Computed values

SbP (space group R3m), sheet, 5 layers by r²SCAN+D3(BJ) (remark: doubtful) => work function 3.78 eV
ordered HfS1.5Te0.5 (space group #6), 2D sheet, 1 layer by HISS+SOC (remark: doubtful: this k-mesh is coarse for a metal) => electron affinity 4.81 eV
PtAg (space group Pmmn), Au substituting for Ag, 1 in 16 by DFT-HSE06 => density of states within about 0.4 eV of the Fermi level 0.329 states/eV per atom
Sc2ZrO (space group #194) by DFT-PBEsol => elastic constant C33 208.8 GPa, elastic constant C44 42.28 GPa, Poisson's ratio (Hill average) 0.267, longitudinal speed of sound in a polycrystal 6.179 km/s, transverse speed of sound in a polycrystal 3.486 km/s, elastic Debye temperature 450.8 K
LuRhSn (space group #157), Pt substitutional on Rh (next to 6 Lu and 3 Sn), 1 in 9 by MS-PBEl => density of states within about 0.4 eV of the Fermi level 0.507 states/eV per atom
Ga6Te3SeS2 (space group Cm) by DFT (LDA) => electron effective mass 0.33 m_e
Mn2IrN (space group P-6m2), (11-20) surface, 4.0 Å film by DFT-HSE06 => computed band gap 0.00 eV
Ti4N3 (space group I4/mmm) by r²SCAN+D3(BJ) => density of states within about 0.2 eV of the Fermi level 0.523 states/eV per atom
CdHgZn3Se5 (space group Imm2), (100) surface, 8.2 Å film by DFT-r2SCAN (remark: doubtful: it includes the strain energy of another functional's geometry) => surface energy 0.34 J/m2
In2Al9GeAs2Sb10 (space group Cm), far pair by DFT-r2SCAN => shortest distance between the two Ge atoms 7.464 Å
Sn3Si5C6Ge2 (space group #1), Sb substitutional on Si (site 5 of 5), 1 in 10 by DFT-HSE06 (remark: doubtful: the cells may differ in a second way, such as a distortion that only some of them made, so their differences needn't come from the stated change) => substitution energy 1.31 eV
Mg6Ir2Rh (space group P-3m1), (10-10) surface, 7.8 Å film by DFT-r2SCAN => density of states within about 0.2 eV of the Fermi level 0.356 states/eV per atom
Ca3Au2Zn9 (space group C2/m), neutral Au-on-Ca antisite (next to 2 Au and 14 Zn), 28-atom cell, from the pure elements by DFT-HSE06 (remark: doubtful: it includes the strain energy of another functional's geometry) => formation energy 1.37 eV
YSeO3F (space group #14), (001) surface, 10.6 Å film by SevenNet-0+D3(BJ) (machine-learned potential) => surface energy 0.64 J/m2
VNi6Ge6 (space group #191), (10-11) surface, 7.5 Å film by r²SCAN+rVV10 => work function 4.88 eV
Mg5GaSn (space group P4/mmm), Al substituting for Ga, 1 in 8 by r²SCAN+SOC (remark: doubtful) => density of states within about 0.4 eV of the Fermi level 0.252 states/eV per atom
Sr3Au3Al2 (space group #11), Cu substitutional on Au (8-fold site), 1 in 12 by r²SCAN+SOC => density of states within about 0.4 eV of the Fermi level 0.553 states/eV per atom
K2MgGeS4 (space group I-42m), (100) surface, 11.4 Å film by DFT-r2SCAN => ionization potential 6.33 eV
HfAuCuIn, (110) film, about 9 Å thick, with Zn for the outermost Cu by DFT-HSE06 => computed band gap 0.00 eV
La2Rh4Ga3Al (space group #21) by r²SCAN+D3(BJ)-ATM => density of states within about 0.4 eV of the Fermi level 0.519 states/eV per atom
Ca2MnBr6, neutral vacant Br site (next to 3 Ca) in a sheet, 27-atom cell, from the pure elements by DFT (LDA) (remark: doubtful: it includes the strain energy of another functional's geometry) => formation energy 4.05 eV
HfCuGa (space group #189) by DFT-r2SCAN => lattice constant a 6.465 Å, lattice constant c 3.921 Å, density 10.94 g/cm³, mean distance to the nearest neighbour 2.564 Å, mean distance from Hf to its 15 nearest neighbours 3.016 Å
Sr2TaNbO6 (space group #225) by SevenNet-l3i5 (machine-learned potential) => Poisson's ratio (Hill average) 0.329, longitudinal speed of sound in a polycrystal 6.221 km/s, transverse speed of sound in a polycrystal 3.139 km/s, elastic Debye temperature 439.0 K
NaSrBi (space group #189) by DFT-r2SCAN => hole mass (harmonic mean over directions) 0.196 m_e
U3H2O10 (space group #2) by DD-RSH-CAM => computed widest gap near the Fermi level 5.882 eV, computed gap between filled and empty levels 5.882 eV
Sc6As2Te3Se (space group #12) by DFT (LDA) => density of states within about 0.4 eV of the Fermi level 0.527 states/eV per atom
PbCd5S6 (space group #6), P substitutional on S (site 1 of 6), 1 in 12 by DFT-r2SCAN (remark: doubtful) => net spin moment of the cell 0.996 μB
Rh2Pd13 (space group #2), (010) surface, 11.6 Å film by HISS => density of states within about 0.2 eV of the Fermi level 0.380 states/eV per atom, spin polarisation near the Fermi level -53.50 %, largest spin moment on one atom 1.802 μB
Zn3SSe2 (space group Cc) by AM05 (remark: doubtful: it includes the strain energy of another functional's geometry) => formation energy -0.69 eV/atom
CuIrS2 (space group P21/m) by PBEsol+U => electron effective mass 0.34 m_e
LaFeSi3 (space group I4mm), (100) surface, 4.1 Å film by DFT-r2SCAN => density of states within about 0.2 eV of the Fermi level 0.376 states/eV per atom, spin polarisation near the Fermi level -37.42 %, largest spin moment on one atom 2.707 μB
tin monosulfide (space group #87), (100) surface, 16.6 Å film by DFT-HSE06 => electron affinity 3.68 eV [experiment: SnS (orthorhombic (GeS-type, Pnma)): electron affinity = 3.78 eV ((100) face, photoemission plus optical absorption)]